{"formula": "Cs3RbBr4F4", "sg": "Amm2", "xc": "LAK", "remark": "doubtful: it includes the strain energy of another functional's geometry", "E_f [eV per atom]": -2.10}
{"formula": "V2TiSe6", "sg": "#12", "case": "two-dimensional crystal, 1 layer", "xc": "PBEsol+DMFT", "maximum long-time d-shell magnetic moment in the paramagnetic phase [μ_B]": 0.855, "maximum equal-time d-shell moment [μ_B]": 1.985, "effective mass enhancement": 1.797}
{"formula": "Al2RhRu3Ti2", "sg": "#25", "case": "neutral Ti_Ru center (next to 2 Al and 6 Ti), 32-atom cell", "xc": "DFT (r2SCAN)", "average DOS within approximately ±0.4 eV of the Fermi level [states/eV per atom]": 0.378}
{"formula": "lanthanum stannate pyrochlore", "case": "Si_Sn center, 1 in 8", "xc": "hybrid DFT (HSE06)", "ΔE_sub [eV]": -1.70}
{"formula": "Cd2Gd(11-20) slab", "sg": "#191", "case": "4.9 Å film", "xc": "hybrid DFT (HSE06)", "remark": "doubtful: it includes the strain energy of another functional's geometry", "surface energy [J/m²]": 0.95}
{"formula": "CaRhGeSi2", "sg": "I4mm", "case": "neutral Ge vacancy, 25-atom cell", "xc": "DFT (r2SCAN)", "average outward breathing displacement of the defect's nearest neighbours [angstrom]": 0.123, "maximum change in position of a host atom [angstrom]": 0.184}
{"formula": "RbCaCl3 (rubidium calcium trichloride)", "sg": "#127", "case": "(100) surface plane, 11.1 Å film", "xc": "WC", "surface energy [J/m²]": 0.31}
{"formula": "Rb2PdCl4F2", "sg": "C2/m", "xc": "hybrid DFT (HSE06)", "calculated widest band gap in the vicinity of the Fermi level [eV]": 2.442, "calculated energy gap between occupied and unoccupied states [eV]": 2.442}
{"formula": "Rh2W", "sg": "#62", "xc": "SOGGA", "average DOS within approximately ±0.4 eV of the Fermi level [states/eV per atom]": 0.572}
{"formula": "low-temperature monoclinic bismuth orthophosphate", "xc": "hybrid DFT (HSE06)", "calculated widest band gap in the vicinity of the Fermi level [eV]": 5.366, "calculated energy gap between occupied and unoccupied states [eV]": 5.366, "experiment": "band gap = 3.87 eV (powder, diffuse reflectance)"}
{"formula": "Bi3Ga2AlCs3H3", "sg": "#146", "xc": "SevenNet-l3i5 (machine-learned potential)", "E_f [eV per atom]": -0.29}
{"formula": "CoY2MgC", "sg": "#123", "xc": "hybrid DFT (HSE06)", "B_0 [GPa]": 96}